{"compound": "Al6PAs5", "space_group": "#21", "method": "LDA", "atomic volume [Å3/atom]": 22.1}
{"compound": "white elemental phosphorus", "space_group": "#2", "system": "at 0.5 GPa", "method": "PET-MAD-S 1.6+D3(BJ) (machine-learned potential)", "atomic volume [Å3/atom]": 24.6, "experimental value": "P (P-1) at ambient pressure: volume 26.47 Å³/atom (158 K, diffraction)"}
{"compound": "Ti2Rh4SiGe", "space_group": "#65", "system": "+0.75% biaxial strain in the (001) plane", "method": "OFR2", "atomic volume [Å3/atom]": 13.9}
{"compound": "Pb3SeTe2", "space_group": "#71", "system": "-1% biaxial strain in the (001) plane", "method": "r²SCAN", "atomic volume [Å3/atom]": 32.6}
{"compound": "Sr2ZnAl6", "space_group": "#12", "method": "HISS", "atomic volume [Å3/atom]": 21.7}
{"compound": "lithium zinc phosphide (LiZnP)", "space_group": "#216", "method": "AM05", "atomic volume [Å3/atom]": 15.4, "experimental value": "volume 16.08 Å³/atom (diffraction)"}
{"compound": "AgHg2GaTe4", "space_group": "#121", "system": "+1.2% biaxial strain in the (001) plane", "method": "LDA", "atomic volume [Å3/atom]": 31.8}
{"compound": "Zr2CN", "space_group": "#51", "method": "rSCAN", "atomic volume [Å3/atom]": 12.5}
{"compound": "AgCuHgSnTe4", "space_group": "#82", "system": "at 2 GPa", "method": "r²SCAN", "atomic volume [Å3/atom]": 30.8}
{"compound": "Mg2PdIn", "space_group": "#123", "method": "vdW-DF3-opt1", "atomic volume [Å3/atom]": 18.3}
{"compound": "CaCl2", "space_group": "R-3m", "method": "LDA", "atomic volume [Å3/atom]": 25.2, "experimental value": "CaCl2 (Pnnm): volume 28.09 Å³/atom (diffraction)"}
{"compound": "Be2PbS3", "space_group": "#164", "method": "r2SCAN+SOC", "atomic volume [Å3/atom]": 16.4}